Computed values

half-Heusler TiNiSi was studied in GGA-PBEsol (remark: without LO-TO splitting), where its highest Γ-point phonon frequency equals 344 cm^-1. Sb_Bi (site 2 of 2) in triclinic Na₂AgBi₃S₆ (space group P-1) (1 in 6) was studied in r²SCAN, where its calculated max. energy gap near EF equals 1.200 eV and its calculated energy gap between occupied and unoccupied states equals 1.200 eV. Within DFT-LDA, neutral Fᵢ in orthorhombic antimony selenoiodide (SbSeI) (space group Pnma) (24-atom cell, from the pure elements) (remark: doubtful: it includes the strain energy of another functional's geometry) is found to have an E_form of -1.69 eV. Within optB88-vdW, neutral Va_W in tetragonal WMoGe₂Si₂ (space group P4mm) (24-atom cell, from the pure elements) (remark: doubtful: it includes the strain energy of another functional's geometry) is found to have an E_form of 2.06 eV. Within GGA-PBEsol, a sheet of YOI (space group P4/nmm) (2 layers) is found to have an ionization energy of 6.28 eV. Neutral Si_Ir in orthorhombic TiIrSi (space group Pnma) (24-atom cell) was studied in GGA-PBEsol (remark: doubtful: the average over energy may be far from the value at the Fermi level itself, and can even change the other way), where its density of states within about 0.4 eV of the Fermi energy equals 0.592 states/eV per atom. rhombohedral In₃GaPAs₃ (space group R3m) was studied in GGA-PBE, where its calculated energy gap between occupied and unoccupied states equals 0.000 eV. The (100) facet of orthorhombic RbO (space group Immm) (4.2 Å film) was studied in r²SCAN, where its mean nearest-neighbour (NN) spacing equals 2.090 Å, its vertical distance between the film's topmost and bottommost nuclei equals 2.123 Å and its shortest nearest-neighbor distance equals 1.519 Å. Within GGA-PBE, the (010) facet of orthorhombic ordered PtGe₀.₅Si₀.₅ (space group Pmc2₁) (18.3 Å film) is found to have an E_surf of 1.58 J/m2. The (11-20) facet of rhombohedral Ag₃Al₄ (space group R3m) (4.4 Å film) was studied in GGA-PBEsol, where its calculated band gap equals 0.00 eV. The (001) surface of rock-salt ScN (space group Fm-3m) (20.3 Å film) was studied in GGA-PBEsol, where its WF equals 3.66 eV. Within PBE0@PBE, rhombohedral AgP₂BiSe₆ (space group R-3) (remark: doubtful: the k-mesh, or the interpolation on it, may be too coarse) is found to have a calculated band gap of 2.48 eV. Experiment gives AgP2BiSe6 (R-3) a band gap of 1.4 eV (powder, 295 K, diffuse reflectance). S_As in trigonal GaAlNAs (space group P3m1) (25% S) was studied in GGA-PBEsol, where its cell parameter a equals 3.497 Å, its c-axis length equals 5.989 Å, its mean distance between the dopant and its 4 nearest neighbours equals 2.361 Å and its per-atom volume change ΔV/V0 equals -1.208 %. Within RPBE, orthorhombic HfZrTi₃N₅ (space group Imm2) is found to have a formation energy per atom of -1.72 eV atom⁻¹. Within r²SCAN, a neutral Ta vacancy in Na3TaS4 (space group P-43m) (32-atom cell) is found to have a net μ_spin per cell of 5 μB and a maximum atom-resolved spin moment of 0.752 μB. Within GGA-PBE, the (100) surface of Sn (space group Imma) (8.6 Å film) is found to have a WF of 4.17 eV. As measured, Sn (I41/amd) has a work function of 4.4 eV ((100) face).